DFT results

compound & symmetry & case & functional & remark & result & experiment \\
\hline
ferroelectric LiNbO$_{3}$ & - & Sb dopant on a Li site, 1 in every 8 substituted & HSE06 & doubtful: the moment doesn't fit the electron count, so bands are partly filled on this k-mesh & calculated largest energy gap near the Fermi level 2.527 eV; calculated E$_{LUMO}$ − E$_{HOMO}$ 0.000 eV; total spin moment m$_{s}$ of the cell 0.750 μ_B; largest atomic spin magnetic moment 0.174 μ_B & undoped LiNbO3 (ferroelectric, congruent, R3c): optical gap 3.94 eV (UV-VIS absorption) \\
scheelite-type LuO$_{4}$V & - & Er dopant on a vanadium site, 1 in every 8 substituted & HSE06 & doubtful & calculated largest energy gap near the Fermi level 2.673 eV & undoped LuO4V (I41/amd): band gap 3.79 eV (normal-incidence reflectance maximum) \\
Ga$_{2}$S$_{2}$Te & I4$_{1}$md, no. 109 & Bi dopant on a Te site, 1 in every 8 substituted & DD-r2SCANH & - & calculated largest energy gap near the Fermi level 2.249 eV; calculated E$_{LUMO}$ − E$_{HOMO}$ 2.249 eV; total spin moment m$_{s}$ of the cell 1 μ_B; largest atomic spin magnetic moment 0.417 μ_B & - \\
Sn2Ge3Te5 & Cm & - & DD-PBE0 & - & calculated largest energy gap near the Fermi level 0.522 eV; calculated E$_{LUMO}$ − E$_{HOMO}$ 0.522 eV & - \\